## wurtzite GaP (P6$_3$mc), (11$\bar{2}$0) biaxial strain, ε = +1.5%
HSE06@PBE results
calculated band gap: 2.0 eV
experiment: GaP (P63mc): band gap 2.19 eV (nanostructure, film, 10 K, photoluminescence excitation)

## MoO$_3$-II (P2$_1$/m), [010] axis strained uniaxially by +0.5%
DFT-LDA results
volume: 12 Å³ per atom
experiment: unstrained MoO3 (Pnma): volume 12.69 Å³/atom (diffraction)

## RuPdNiSi6 (P3m1)
PET-OMat-S (machine-learned potential) results
bulk modulus: 142 GPa

## hexagonal SiGe (P$\bar{6}$m2), [11$\bar{2}$0] axis strained uniaxially by +2%
hybrid DFT (HSE06) results
remark: doubtful: the step to a band edge, which was taken from another method's bands, may not hold here
calculated band gap: 0.7 eV
experiment: Si0.5Ge0.5 (alloy, amorphous): optical gap 1.43 eV (film, hydrogenated a-Si,Ge:H, about 50 at.% Ge, magnetron sputtered, Tauc plot)

## 27R-SiC (R3m), +1.6% strain along the [11$\bar{2}$0] axis, no transverse cell relaxation
PET-MAD-S 1.6 (machine-learned potential) results
energy relative to the unstrained cell: 3.669 meV/atom
uniaxial stress, positive in tension: 7.015 GPa

## trigonal In$_4$PAsSb$_2$ (P3m1)
DFT (PBEsol) results
elastic constant C44: 18.57 GPa
Poisson's ratio (Hill average): 0.307
Vickers hardness (empirical estimate): 3.309 GPa
longitudinal speed of sound in a polycrystal: 3.791 km/s
transverse speed of sound in a polycrystal: 1.999 km/s
elastic Debye temperature: 212.7 K

## cubic K$_3$MoI$_6$ (Fm$\bar{3}$m)
PW91 results
hole mass (harmonic mean over directions): 2.141 m_e
largest spin moment on one atom: 2.330 μB

## monoclinic WGePbO$_6$ (P2), at a pressure of 1 GPa
PET-OMAD-S (machine-learned potential) results
volume: 18 Å³ per atom